Simulation summary

Sc3Fe7B2 (R-3m) by r²SCAN -> bulk modulus B 146 GPa
BaY2Te4 (Pnma) by MPB, on r2SCAN with the gap of HSE06 (remark: the shortest wavelength that was tried) -> shortest wavelength with anomalous dispersion in a waveguide 938 nm
V2PdO6 (P4_2/mnm) by r2SCAN+U -> shear modulus of elasticity 109 GPa, Young's modulus E 286 GPa
2H-moly disulfide (P6_3/mmc) by PBEsol, with HSE06's band energies -> percentage of n-type resistivity due to acoustic-phonon scattering, rounded to the nearest 5% 25 %, τ_m (electrons) 72 fs, electron mobility μ_e along the most favorable axis, from full electron–phonon matrix elements 300 cm²/(V s), abs(S) at n_e = 10¹⁸ cm⁻³ (same model) 530 μV/K, m*_DOS (electrons, HSE06 bands) 2.34 m_0, relative contribution of acoustic modes to the resistivity of holes, to the nearest 5% 70 %
SrCs2P2O7(010) (C2/c) by r2SCAN+rVV10 -> γ_surf 0.69 J/m2
Mn6TbGe6 (P6/mmm) by r²SCAN -> ΔH_f -0.29 eV/atom
CdCu2GeTe2S2 (C2) by r²SCAN -> bulk modulus B 62 GPa
Sn4LiSe5 (I4/m) by r2SCAN+rVV10 -> width of the transparency window above the lowest plasmon 0.00 eV, width of the energy window where the principal components of Re ε differ in sign 0.01 eV, chroma √(a*² + b*²) 3, L* colour parameter 79, CIELAB a* -2, CIELAB yellow-blue coordinate b* -3
Sc3CO2 (C2/c) by r²SCAN -> ρ 4.29 g/cm^3, decomposition energy ΔE_d (compound minus competing phases) -48 meV per atom, cohesive energy per atom 6.78 eV/atom, DOS(E_F) 0.22 per eV per atom
Fe8Co3 (C2/m), (310) surface by r²SCAN -> γ_surf 2.85 J/m2
β-HfB2O5 by r2SCAN0 (remark: without LO-TO splitting) -> maximum zone-center phonon frequency (no LO-TO splitting) 1197 cm⁻¹
ZrSrGeO5 (C2/c), temperature: 300, mass of: Sr, mass: 22.0 by Boltzmann equation in r2SCAN, with Sr's mass set to 22 -> share of κ_lat due to interband phonon tunnelling at 300 K (r2SCAN, Boltzmann equation, mass substitution on one element) 22.07 %, relative weight of four-phonon processes in the scattering of heat-conducting phonons at 300 K after changing the mass of one atomic species (r2SCAN Boltzmann transport) 17.7 %, mean free path above which phonons carry half of the heat at 300 K (Boltzmann transport equation, r²SCAN, altered mass for one element) 7.2 nm, κ_ph,a (300 K, r2SCAN BTE, modified mass for one atomic species) 2.87 W m⁻¹ K⁻¹, κ_L along b at 300 K (r2SCAN, phonon BTE, modified mass for one element) 2.09 W m⁻¹ K⁻¹, r²SCAN Boltzmann transport lattice thermal conductivity κ_lat along c at 300 K with an artificial mass for one element 2.65 W m⁻¹ K⁻¹
t-lanthanum orthoniobate by HSE -> calculated minimum direct energy gap 5.93 eV, bandgap calculated with spin–orbit coupling (SOC) 5.88 eV, ρ 5.80 g/cm^3, decomposition energy ΔE_d (compound minus competing phases) -84 meV per atom [measured: LaNbO4 (C2/c): optical gap 4.35 eV (from a fit that allows for excitons, at an unstated temperature, by diffuse reflectance, on a powder); LaNbO4 (monoclinic fergusonite, C2/c): band gap 4.35 eV (powder, UV-vis diffuse reflectance); LaNbO4 (monoclinic, C2/c): density 5.906 g/cm³ (powder, X-ray density, XRD unit cell)]
BeFe2 (I4/mcm), u: 6.3, j: 0.4, double counting: fixed, bands: r2scan, kelvin: 600 by r2SCAN+DMFT at 600 K with U = 6.3 eV, J = 0.4 eV and a fixed double counting, paramagnetic, with an assumed rate for phonons (remark: with mostly assumed scattering) -> paramagnetic-state electrical resistivity at 600 K from dynamical mean-field theory 53 uOhm cm
InTi3C4 (Pm-3m) by r²SCAN -> shear modulus of elasticity 142 GPa, Young's modulus E 353 GPa
CuInSiTe4 (I-4), (102) surface by r2SCAN+rVV10 -> γ_surf 0.53 J/m2
Sn4S5 (I4/m) by r2SCAN+rVV10 -> current spin polarisation (positive for majority spin) 0.00 %, root-mean-square band velocity at E_F 5.43 10⁵ m/s, minimum plasma frequency over all directions 3.16 eV, bulk resistivity times mean free path, ρ_0λ 23.5 10⁻¹⁶ Ω m², (ρλ)_min (best transport axis) 18.4 10⁻¹⁶ Ω m², ρ_0λ along the worst transport axis 27.4 10⁻¹⁶ Ω m²
ZrGeTe4 (Cmc2_1) by r2SCAN+rVV10 -> r2SCAN phonon thermal conductivity in the a direction at 300 K from Boltzmann transport theory 7.42 W m⁻¹ K⁻¹, lattice thermal conductivity along the b axis at 300 K (BTE, r2SCAN) 1.03 W m⁻¹ K⁻¹, c-axis lattice thermal conductivity at 300 K from the Boltzmann transport equation with r2SCAN 2.69 W m⁻¹ K⁻¹, mean free path above which phonons carry half of the heat at 300 K (Boltzmann transport, r²SCAN) 50.7 nm, mean κ_lat at 300 K with no phonon–isotope scattering (r2SCAN phonon BTE) 3.79 W m⁻¹ K⁻¹, Γ_4ph/Γ_total of heat-carrying phonons at 300 K (r2SCAN, BTE) 5.0 %
Ti2ZrSb(010) (Cmcm) by GGA-PBEsol -> vacuum work function 3.23 eV
wurtzite GaN (P63mc) by r2SCAN+rVV10 -> shear modulus of elasticity 114 GPa, Young's modulus E 287 GPa [measured: shear modulus 120 GPa (isotropic average), Young's modulus 308 GPa (single crystal)]
Ti2O(PO4)2 (C2/m) by r²SCAN -> ΔH_f -2.84 eV/atom
W8Sn5O22 (P6_3/m) by r²SCAN -> mean free path above which phonons carry half of the heat at 300 K (Boltzmann transport, r²SCAN) 78.3 nm, mean κ_lat at 300 K with no phonon–isotope scattering (r2SCAN phonon BTE) 3.75 W m⁻¹ K⁻¹, Γ_4ph/Γ_total of heat-carrying phonons at 300 K (r2SCAN, BTE) 10.7 %
PbOsSc2 (Fm-3m) by r2SCAN, for the best-conducting or the mean polarisation (remark: above a zero of ε1 at 0.74 eV that is too damped to count) -> ħω_p of the lowest plasmon (most conductive polarisation or polarisation average) 12.96 eV
Zr2CaBaO6 (Imm2) by DD-r2SCANH with spin-orbit coupling -> bandgap difference (lowest direct − fundamental, DD-r2SCANH) 0.04 eV